Computed values

When Ba2LaAg5S6 (C2/m) is calculated with r2SCAN+rVV10, the V/N is 23.5 Å3/atom. In experiments on it, the volume is 23.47 Å³/atom (diffraction).

We ran DFT-r2SCAN on a neutral vacant Ag site (Va_Ag) in Ag₆GeO₄(SO₄) (I4₁/amd, No. 141) and found that its vacancy-induced change in total magnetic moment is 0.00 Bohr magnetons.

We ran HSEsol on La₃MgAlS₇ (P6₃, No. 173) and found that its theoretical smallest direct gap is 3.45 eV, its theoretical energy gap including spin-orbit interaction is 3.09 eV, its crystal density is 4.29 g/cm^3 and its decomposition energy ΔE_d (compound minus competing phases) is -11 meV atom⁻¹.

We ran HSE06+D3 on PbGeS₂ (Pmc2₁, No. 26) and found that its theoretical E_gap is 1.47 eV.

When Y₃CuSn₂ (Pnma, No. 62) is calculated with r2SCAN+rVV10, the formation energy from the elements is -0.75 eV per atom.

We ran DFT-r2SCAN on Te₂O₅ (P2₁, No. 4) and found that its crystal density is 5.62 g/cm^3, its decomposition energy ΔE_d (compound minus competing phases) is -9 meV atom⁻¹ and its atomisation energy per atom is 3.68 eV per atom. In the lab, it shows a density of 5.69 g/cm³.

We ran r2SCANh on Sr₁₆TiGe₁₅O₄₈ (Fm3̄m, No. 225) and found that its net magnetic moment μ is 0.00 μB per atom.

When the (010) surface of Li2Ge2O5 (Ccc2) is calculated with DFT-r2SCAN, the surface energy γ is 0.45 J/m².

We ran DFT-HSE06 on Ga3GeCN3 (Pm) and found that its net magnetic moment μ is 0.00 μB per atom.

When RhCu₂ (P3̄m1, No. 164) is calculated with DFT-r2SCAN, the modulus of rigidity is 81 GPa and the Young's modulus is 213 GPa.

We ran DFT-r2SCAN on Sc₆SeS₃ (P2₁/m, No. 11) and found that its crystal elongation from the Wulff construction is 1.04, its equilibrium morphology flatness is 1.11, its area fraction of the dominant facet family in the Wulff shape is 23 %, its weighted surface energy of the Wulff shape is 0.897 J/m², its formation energy of a 5-nanometer particle is -1.449 eV per atom and its sphericity Ψ of the equilibrium particle shape is 0.92.

When SnSiTe₃ (P3̄1m, No. 162) is calculated with DFT-HSE06, the theoretical E_gap is 0.00 eV.

When the CsCl-type SrTe(321) surface (Pm3̄m, No. 221) is calculated with r2SCAN+rVV10, the surface energy γ is 0.48 J/m².

When Ca₃Al₂P₄ (C2/c, No. 15) is calculated with DFT-r2SCAN, the crystal density is 2.48 g/cm^3, the decomposition energy ΔE_d (compound minus competing phases) is -35 meV atom⁻¹ and the atomisation energy per atom is 4.20 eV per atom. As measured, it has a density of 2.474 g/cm³ (monoclinic, 200 K, calculated from X-ray cell).

When AgBO₂ (Cc, No. 9) is calculated with an optimally tuned hybrid (PBE-based), the tuned fraction of short-range exact exchange is 40.9 % and the spread Ω of the Wannier function used in the optimal tuning is 0.74 Å².

We ran DFT-r2SCAN on the (0001) surface of RbGeIO6 (P312) and found that its surface energy γ is 0.39 J/m².

When HfAl₄C₄ (P3̄m1, No. 164) is calculated with DFT-r2SCAN, the V/N is 11.6 Å3/atom.

When the (010) surface of Sr2CuGeSi2 (Fmmm) is calculated with DFT-r2SCAN, the workfunction is 2.23 eV.

We ran r2SCAN+rVV10 on a neutral vacant In site (Va_In) in BiInTe (Pnma, No. 62) (indium-rich environment) and found that its E_form is 1.61 eV.

When spinel CdIn₂O₄ is calculated with r2SCAN+rVV10, the V/N is 13.8 Å3/atom. In the lab, CdIn2O4 (Fd-3m) shows a volume of 13.75 Å³/atom (diffraction).

When ZnInAsTe (Pmm2, No. 25) is calculated with r2SCAN+rVV10, the V/N is 28.2 Å3/atom.

We ran the study of adsorption in HSE06 (starting from r2SCAN+rVV10's structures) on the BiScS₃(001) surface (P2₁/m, No. 11) and found that its hybrid-DFT (HSE06) adsorption energy for *O is 2.41 eV.

When Sc₁₆Mo₇SeO₄₈ (Fmmm, No. 69) is calculated with r2SCANh, the V/N is 11.5 Å3/atom.

We ran DFT-r2SCAN on the (10-10) surface of Zr6PtBi2 (P-62m) and found that its workfunction is 3.91 eV.